First-principles data

Na2CuGaO4 [P2/m] by Meep, on r2SCAN+U with the gap of HSE06 => polarization extinction ratio (PER) of the wire grid at 365 nm 16.8 dB, WGP transmittance at 365 nm 70 %
tetragonal FeNi₄ [I4/m, #87], (001) slab by r2SCAN => surface energy per unit area 2.5 J m⁻²
tetragonal AgCuHgSnTe₄ [I4̄, #82], temperature: 300 by HSE06 => HSE06 lattice thermal conductivity κ_lat in the c direction at 300 K from the phonon Boltzmann equation 1.60 W/(m·K)
orthorhombic Hf₂AgN [Cmcm, #63] by HSE06 (remark: without scattering by electrons; metallic, and in good metals electrons carry most of the heat; the lattice part leaves out scattering by electrons, so may be too high) => a-axis lattice thermal conductivity at 300 K (BTE, HSE06) 12.03 W/(m·K), κph,b (300 K, HSE06 BTE) 3.90 W/(m·K), HSE06 lattice thermal conductivity κ_lat in the c direction at 300 K from the phonon Boltzmann equation 9.57 W/(m·K), mean lattice contribution to the thermal conductivity at 300 K with all elements monoisotopic (Boltzmann equation, HSE06) 8.69 W/(m·K), κL along the highest-κL direction (BTE, HSE06, 300 K) 12.03 W/(m·K)
tetragonal Al₂CS [I4̄2d, #122] by r2SCAN => mean atomic volume 15 Å³/atom
monoclinic Ni₈Ir₃ [C2/m, #12] by r2SCAN (remark: the magnetic order is undecided) => total magnetic moment per atom 0.6 μB per atom
orthorhombic BaY₂Se₄ [Pnma, #62] by evGW0 from r2SCAN => Eg^dir (evGW₀) 2.98 eV
weberite-type Y₃TaO₇ [C222₁, #20] by an optimally tuned hybrid (PBE-based, with a spin-orbit correction) => theoretical Eg^dir − Eg (optimally tuned hybrid) 0.24 eV
SrPt2As2 [P21/c], (10-1) surface by r2SCAN+rVV10 => surface energy per unit area 0.9 J m⁻²
monoclinic Sb₂As₃Se₉ [P2₁/c, #14] by r2SCAN+rVV10 => ΔEf -0.1 eV per atom
tetragonal Cs₂Li₂As [I4/mmm, #139] by rev-vdW-DF2 => mean atomic volume 47 Å³/atom
hexagonal Ba₃(BO₃)As [P6₃/mmc, #194], (112̄4) slab by r2SCAN => surface energy per unit area 0.7 J m⁻²
monoclinic Ag₂CdSnTe₃Se [Cm, #8] by r2SCAN+rVV10 => compression modulus 45 GPa
monoclinic BaGa₄O₇ [C2/c, #15] by r2SCAN's bands fitted to HSE06's (with spin-orbit coupling) => band gap used in the calculation (HSE06 with spin-orbit coupling) 4.24 eV
BaSrPb2O6 [Pmn21] by r2SCAN => clamped-ion permittivity ε∞ computed with the r2SCAN functional 6.25
tetragonal KNaGdTaO₅ [P4/nmm, #129] by r2SCAN (remark: the magnetic order is undecided) => total magnetic moment per atom 0.8 μB per atom
hexagonal LaNbSi₃ [P6₃/mmc, #194] by linear response in r2SCAN => electron-phonon interaction constant λ 0.66
Tb [P63/mmc] by optB86b-vdW => mean atomic volume 31 Å³/atom [measured: Tb (Im-3m): volume = 32.48 Å³/atom (diffraction)]
rhombohedral Bi₈Te₃ [R3̄m, #166] by r2SCAN+rVV10 => thermal-conductivity-weighted median phonon mean free path at 300 K from r2SCAN BTE calculations 16.6 nm, τ_4ph⁻¹/τ_tot⁻¹ for heat-carrying modes (r2SCAN-BTE, T = 300 K) 22.0 %, relative increase in κph at T = 300 K with all elements monoisotopic (r²SCAN including dispersion forces) 0.28 %
cubic Mg₂Rh₃P [P4₁32, #213] by r2SCAN => total magnetic moment per atom 0.0 μB per atom
tetragonal MgZnSi₂P₄ [I4̄, #82] by r2SCAN => highest principal lattice thermal conductivity (LTC) at 300 K from an r2SCAN phonon BTE calculation 19.56 W/(m·K)
LaBO3 [Pnma] by Boltzmann equation in the hybrid HSE06 => off-diagonal fraction κOD/κL at 300 K from phonon Boltzmann transport at the HSE06 level 10.68 %, highest-to-lowest directional ratio of lattice thermal conductivity κl at 300 K obtained by solving the BTE with HSE06 1.03, HSE06 Boltzmann-transport lattice thermal conductivity κl along the poorest-conducting direction at 300 K 3.14 W/(m·K), average phonon broadening relative to mode frequency at 300 K from the BTE with the HSE06 hybrid functional 3.01 %, average lattice thermal conductivity at 300 K (HSE06) 3.17 W/(m·K)
LiGaSi [F-43m] by HSE06 => theoretical band gap 0.6 eV
Cu2ZnSiTeSe3 [Cm] by r2SCAN+rVV10 => max. AOFM for longitudinal acoustic waves 36.38 10⁻¹⁵ s³/kg, maximum n⁷p²/(ρv) for Brillouin scattering 325.8 10⁻⁹ m² s/kg, orientation-averaged dn/dp -10.81 10⁻³ per GPa, stress-optical constant C_max 41.8 per TPa